{"formula": "2H-stannic sulfide", "case": "+3% biaxial (0001) strain at constant perpendicular cell length", "xc": "PET-OMAD-S+D3(BJ) (machine-learned potential)", "total energy per atom referenced to zero strain [meV atom⁻¹]": 18.81, "average in-plane normal stress (+ tensile, − compressive) [GPa]": 4.460}
{"formula": "ordered PtSi0.75Ge0.25", "sg": "Pm", "case": "+3% biaxial (001) strain at constant perpendicular cell length", "xc": "GGA-PBE", "DOS within ~0.2 eV of E_F [states/eV per atom]": 0.273, "total energy per atom referenced to zero strain [meV atom⁻¹]": 28.06, "average in-plane normal stress (+ tensile, − compressive) [GPa]": 8.790}
{"formula": "diamond (carbon)", "case": "-1% (001) biaxial strain", "observed": "unstrained C (diamond, Fd-3m): band gap = 5.4 eV (0 K)", "xc": "LDA", "computed E_gap [eV]": 4.1}
{"formula": "Sc6InN7", "sg": "R-3m", "xc": "LDA", "remark": "doubtful: it includes the strain energy of another functional's geometry", "ΔH_f [eV/atom]": -2.0}
{"formula": "boron monoarsenide", "sg": "Fmm2", "observed": "BAs (zincblende, F-43m): band gap = 1.83 eV (single crystal, UV-Vis transmission)", "xc": "r²SCAN", "computed E_gap [eV]": 0.2}
{"formula": "Cu2ZnSnS4", "sg": "I-4", "case": "+3% uniaxial strain along [100]", "observed": "unstrained Cu2ZnSnS4 (kesterite, I-4): density = 4.547 g/cm³ (powder, X-ray density, X-ray diffraction); unstrained Cu2ZnSnS4 (tetragonal, I-4): a = 5.43, c = 10.81 Å", "xc": "GGA-PBE", "cell length c [angstrom]": 10.82, "calculated density [g/cc]": 4.427, "average nearest-neighbor distance [angstrom]": 2.351, "minimum first-shell distance around Zn [angstrom]": 2.373, "maximum first-shell Zn–neighbour separation r_max [angstrom]": 2.375, "average lateral strain [%]": -1.104}
{"formula": "ordered W0.5Mo0.5Si2", "sg": "P2", "xc": "PET-OMat-S (machine-learned potential)", "lowest q = 0 optical phonon frequency ν_opt (minus sign if imaginary) [cm⁻¹]": 116.5}
{"formula": "ZrCrNbN3", "sg": "Imm2", "xc": "MACE-MPA-0 (machine-learned potential)", "ΔH_f [eV/atom]": -1.0}
{"formula": "ordered Na0.4Li0.6F", "sg": "I4/mmm", "case": "-1.5% (001) biaxial strain", "xc": "GGA-PBE", "remark": "doubtful", "hole effective mass (harmonic mean over directions) [m_e]": 3.447}
{"formula": "WMoN2", "sg": "P-3m1", "case": "-1.5% biaxial strain in the (0001) plane", "xc": "r²SCAN", "DOS within ~0.2 eV of E_F [states/eV per atom]": 0.432, "average v_F [10⁵ m/s]": 7.548}
{"formula": "Fe2Pt2Co3", "sg": "I4/mmm", "case": "-1.5% (100) biaxial strain", "xc": "GGA-PBE", "DOS within ~0.2 eV of E_F [states/eV per atom]": 1.057, "spin polarization ratio near the Fermi energy [%]": -66.88, "maximum spin magnetic moment on a single atom [μB]": 2.745, "total energy per atom referenced to zero strain [meV atom⁻¹]": 6.668, "average in-plane normal stress (+ tensile, − compressive) [GPa]": -5.653}
{"formula": "Ga3Al2As4P", "sg": "R3m", "xc": "r2SCAN+D4", "hole effective mass (harmonic mean over directions) [m_e]": 0.210}
{"formula": "In2AlAs3", "sg": "I-4m2", "case": "-2.4% biaxial strain in the (110) plane", "xc": "GGA-PBE", "length of lattice vector a [angstrom]": 4.262, "cell length c [angstrom]": 17.68, "calculated density [g/cc]": 4.984, "average nearest-neighbor distance [angstrom]": 2.566, "minimum first-shell distance around In [angstrom]": 2.635, "maximum first-shell In–neighbour separation r_max [angstrom]": 2.645}
{"formula": "Nb2RuCu", "sg": "P4mm", "xc": "PET-OMat-S (machine-learned potential)", "shear modulus (VRH average) [GPa]": 54.56, "VRH Young's modulus [GPa]": 149.5, "second-order elastic constant C11 [GPa]": 225.9, "second-order elastic constant C12 [GPa]": 191.4, "second-order elastic constant C13 [GPa]": 158.4, "second-order elastic constant C33 [GPa]": 261.6}
{"formula": "ZrO2", "sg": "Pca21", "case": "+1.6% uniaxial strain along [001], other dimensions held", "xc": "rigid-ion Morse (force field)", "total energy per atom referenced to zero strain [meV atom⁻¹]": 4.428, "σ_uniaxial (tensile > 0) [GPa]": 7.718}
{"formula": "Li3SbTe3S", "sg": "R3m", "xc": "GGA-PBE", "electron effective mass m* [m_e]": 0.42}